First-principles data

wurtzite LiBr, neutral bromine vacancy defect (Vac_Br), periodic cell with 36 atoms by PBE0 => calculated widest gap in the density of states around EF 3.841 eV, calculated HOMO-LUMO gap 2.007 eV, net spin magnetization integrated over the cell 1 μ_B, highest spin magnetic moment among all atomic sites 0.013 μ_B; vs lab value: undoped LiBr (Fm-3m): band gap 7.6 eV
ordered Sc₀.₅In₀.₅N (Pmmn) by PET-OMAD-S (machine-learned potential) => incompressibility 177 GPa
ordered In₀.₂₅Ga₀.₇₅P (Cm), (010) face, film thickness 5.9 Å by DFT-PBEsol => calculated Eg 0.39 eV
Fe₃Co₂Ni (P4/mmm), (110) face, film thickness 4.0 Å by DFT-PBEsol => electronic DOS in a window of about ±0.2 eV centered on the Fermi energy 0.662 states/eV per atom, spin polarisation in the vicinity of the Fermi level -56.85 %, highest spin magnetic moment among all atomic sites 2.858 μ_B